{"formula": "Al3PAs2", "sg": "#119", "case": "(100) facet, 4.0 Å film", "xc": "DFT (r2SCAN)", "mean nearest-neighbour distance [Å]": 2.340, "separation of the closest pair of atoms [Å]": 2.278}
{"formula": "SnGeCSi5", "sg": "#1", "case": "neutral Ge-on-C antisite defect, 32-atom cell, from the pure elements", "xc": "optB88-vdW", "remark": "doubtful: it includes the strain energy of another functional's geometry", "E_f [eV]": -0.8}
{"formula": "Ge7Si5", "sg": "#5", "xc": "PET-OMat-S (machine-learned potential)", "heat of formation [eV per atom]": 0.0}
{"formula": "Fe", "sg": "#225", "case": "(001) facet, 5.1 Å film", "xc": "DFT-PBE", "remark": "doubtful", "WF [eV]": 5.0, "experiment": "Fe (Im-3m): work function = 4.4 eV ((001) face, approximate value)"}
{"formula": "CdI2-type VTe2", "xc": "DFT-PBE", "electronic DOS in a window of about ±0.2 eV centered on the Fermi energy [states/eV per atom]": 0.666, "Fermi velocity averaged over the Fermi surface [10⁵ m/s]": 3.242, "spin polarization ratio near the Fermi energy [%]": 5.85, "maximum local spin moment [μ_B]": 0.746}
{"formula": "Au2Cu2InSn3", "sg": "#156", "xc": "r2SCAN+D3(BJ)-ATM+SOC", "remark": "doubtful: it includes the strain energy of another functional's geometry", "heat of formation [eV per atom]": -0.1}
{"formula": "ZrV2", "sg": "#141", "case": "under -1.2% of biaxial strain in the (001) plane", "xc": "DFT-PBEsol", "a-axis lattice constant [Å]": 5.068, "lattice constant c [Å]": 7.438}
{"formula": "Hf5ZrN6", "sg": "#164", "case": "neutral missing Hf atom (site 2 of 3), 36-atom cell", "xc": "DFT (r2SCAN)", "electronic DOS in a window of about ±0.4 eV centered on the Fermi energy [states/eV per atom]": 0.260}
{"formula": "WTiN2", "sg": "#164", "xc": "AM05", "electronic DOS in a window of about ±0.4 eV centered on the Fermi energy [states/eV per atom]": 0.281}
{"formula": "2H-BaCoO3", "sg": "#194", "xc": "DFT-PBEsol", "electronic DOS in a window of about ±0.4 eV centered on the Fermi energy [states/eV per atom]": 0.448, "spin polarization ratio near the Fermi energy [%]": -70.95, "maximum local spin moment [μ_B]": 0.773, "experiment": "ordered moment = 0.53 μB (hexagonal, chains of face-sharing CoO6 octahedra, for Co, neutron powder diffraction)"}
{"formula": "MnSe", "sg": "#12", "case": "Sb replacing Se, under +2% of biaxial strain in the (11-20) plane, 1 in 18", "xc": "AM05", "remark": "doubtful", "total spin magnetic moment of the cell [μ_B]": 0.001, "maximum local spin moment [μ_B]": 4.086}
{"formula": "Al3N2P", "sg": "P3m1", "case": "Sc substituting for Al (site 3 of 6), 1 in 18", "xc": "LAK", "remark": "doubtful: it includes the strain energy of another functional's geometry", "energy of substitution [eV]": -1.4}
{"formula": "GaAl3N4", "sg": "P-43m", "xc": "AM05", "theoretical E_gap [eV]": 3.3, "experiment": "GaAl3N4 (alloy, P63mc): band gap = 5.2 eV (film, doped, 295 K, photoluminescence)"}
{"formula": "HfTiO4", "sg": "#113", "case": "(100) facet, 9.5 Å film", "xc": "DFT-PBE", "ionisation energy [eV]": 7.5}
{"formula": "RuNbO4", "sg": "#65", "case": "(010) facet, 9.9 Å film", "xc": "DFT-PBE", "electronic DOS in a window of about ±0.2 eV centered on the Fermi energy [states/eV per atom]": 0.725}
{"formula": "NbNiSi", "sg": "F-43m", "case": "(110) surface, 7.9 Å film", "xc": "DFT-PBEsol", "theoretical E_gap [eV]": 0.0}